Computed values

InAlSe$_{2}$ (C2/c) was studied in r2SCAN, where its cell volume per atom equals 27.3 Å3/atom.
Within r2SCAN, Ta$_{3}$Nb$_{5}$Pt$_{2}$ (Amm2) is found to have a cell volume per atom of 17.4 Å3/atom.
Within PET-OMat-S (machine-learned potential), K$_{3}$TeH (Pm$\bar{3}$m) is found to have a cell volume per atom of 31.3 Å3/atom.
CaPtGe (Imm2) (under 4.5 GPa) was studied in r²SCAN+SOC, where its cell volume per atom equals 18.9 Å3/atom. Measurements on CaPtGe (Pnma) at ambient pressure find a volume of 19.59 Å³/atom (diffraction).
TiRh$_{2}$Si (Fmmm) was studied in WC, where its cell volume per atom equals 13.6 Å3/atom.
CoAg$_{7}$ (I4/mmm) was studied in r2SCAN (remark: not the ground state), where its cell volume per atom equals 16.7 Å3/atom.
BaAg$_{2}$HfS$_{4}$ (I222) was studied in rev-vdW-DF2, where its cell volume per atom equals 24.9 Å3/atom.
Within WC, B2 AuMg ((001)-plane biaxial strain: +1.5%) is found to have a cell volume per atom of 17.8 Å3/atom. Experimentally, unstrained AuMg (Pm-3m) has a volume of 17.48 Å³/atom (diffraction).
Within SevenNet-0 (machine-learned potential), Cs$_{2}$YbCl$_{4}$ (I4/mmm) (under 4.5 GPa) is found to have a cell volume per atom of 31.0 Å3/atom.
IrRhP$_{2}$S$_{2}$ (P2$_{1}$) was studied in r²SCAN-L, where its cell volume per atom equals 15.4 Å3/atom.
Within LDA, 3R graphite (carbon) ((0001)-plane biaxial strain: -2.4%) is found to have a cell volume per atom of 8.2 Å3/atom. In the lab, unstrained C (R-3m) shows a volume of 8.74 Å³/atom (diffraction).
Within HSE06, Zn$_{2}$OS (I$\bar{4}$2d) is found to have a cell volume per atom of 15.4 Å3/atom.
Within SG4, CsHg$_{4}$P$_{2}$As (P4/mmm) is found to have a cell volume per atom of 26.0 Å3/atom.
Within PBEsol, Au$_{2}$Ga$_{2}$Se$_{3}$S (Cm) is found to have a cell volume per atom of 25.1 Å3/atom.
Within r²SCAN+rVV10, MgLaAgSi$_{2}$ (I$\bar{4}$m2) is found to have a cell volume per atom of 20.2 Å3/atom.
Within PET-OMat-S (machine-learned potential), Zr$_{2}$AuCu (P4/mmm) (remark: doubtful: it relaxed to a cell whose proportions differ from the given one's by over 8%) is found to have a cell volume per atom of 18.8 Å3/atom.